| crystal | space group | observed | method | average volume per atom [Å^3/atom] |
|---|---|---|---|---|
| AlPbP | #156 | - | PBEsol | 25.3 |
| CsRb2BiF6 | R3 | - | HSE06 | 23.7 |
| Cs2RbGaF6 | #225 | - | TM | 18.9 |
| CaTa2O6 (calcium metatantalate) | #123 | CaTa2O6 (Pnma): volume = 12.41 Å³/atom (diffraction) | SOGGA | 13.4 |
| BaAg2S2 | #164 | volume = 23.97 Å³/atom (diffraction) | r2SCAN | 24.1 |
| Mg3BN3 | P63/m | Mg3BN3 (P63/mmc): volume = 12.46 Å³/atom (diffraction) | rSCAN | 10.0 |
| PtAg5 | #123 | - | PBEsol | 16.3 |
| LiNbOsGe | #216 | - | HSE03 | 14.2 |